formula, space group, system, functional, remark, average volume per atom [Å³ per atom], experimental value
MgTaN₂, P4/mmm, -, DFT-r2SCAN, -, 10, -
Cu₃AsTe₂Se₂, C2, -, DFT-HSE06, -, 24, -
LaRhSiN, P4/nmm, -, DFT-HSE06, -, 16, -
W₂IrNi, P4/mmm, -, DFT-r2SCAN, -, 14, -
Hf₄CN₃, Cmmm, -, DFT-r2SCAN, -, 12, -
Li₂SrSiO₄, I-42m, -, DFT-r2SCAN, -, 11, -
Zr₂Co₂BiSb, P-4m2, "(2,2) superlattice", DFT-r2SCAN, -, 19, -
Mg₃La, I4/mmm, -, optPBE-vdW, -, 27, Mg3La (Fm-3m): volume 26.29 Å³/atom (diffraction)
ScZrP₂, P4/mmm, -, DFT-r2SCAN, -, 19, -
Ga₄PAs₃, Amm2, -, DFT-r2SCAN, -, 22, -
V₃Zn, P4/mmm, -, BEEF-vdW, -, 14, -
LiBaTlSb₂, I-4m2, -, SOGGA11, -, 31, -
CuInSe₂, P3m1, -, r2SCAN+SOC, -, 25, "CuInSe2 (I-42d): volume 24.30 Å³/atom (293 K, diffraction)"
La3CoSb, Pm-3m, -, DFT-PBEsol, -, 28, -
SrGaSb, P3m1, -, BEEF-vdW, -, 31, -
Rh₃NiAl₄, P4/mmm, -, LAK, -, 13, -
Al₄N₂PSb, Pm, +1.5% strain applied along the [001] axis, DFT-r2SCAN, -, 16, -
TaS, Cm, -, DFT-r2SCAN, -, 16, -
Ti3C2Ge, P63/mmc, -, PET-OMAD-S (machine-learned potential), -, 12, -
TaPt₃, P4/mmm, -, optB88-vdW, -, 16, TaPt3 (Pmmn): volume 15.39 Å³/atom (diffraction)
Ag₂PdSn, Amm2, -, DFT-PBEsol, -, 18, -
AlB₂N₃, Cm, external pressure of 2.5 GPa, DFT (LDA), -, 8, -
NaHgI₃, C2/m, -, DFT-PBEsol, -, 39, -
VMoSi₂Ge₂, Cm, -, DFT-PBEsol, -, 14, -
SnCdTe₂, P3m1, -, r2SCAN+rVV10, -, 33, -
Ta4WN5, P-6m2, -, DFT-PBEsol, -, 11, -
Lu2C3N6, R32, +2.25% biaxial strain in the (10-10) plane, DFT-PBEsol, -, 15, "unstrained Lu2C3N6 (R32): volume 15.16 Å³/atom (293 K, diffraction)"
MoWO₃, R3c, -, vdW-DF3-opt1, -, 10, -
In₃AuAs₄, I-42m, -, DFT-HSE06, -, 27, -
Ti₂VSi₂, P4/mbm, +1% strain applied along the [110] axis, DFT-HSE06, -, 14, -
NiInCu₂, I-4m2, -, vdW-DF, doubtful: it relaxed to a cell whose proportions differ from the given one's by over 8%, 15, -
zinc-blende SiGe, F-43m, -, DFT-PBEsol, -, 21, -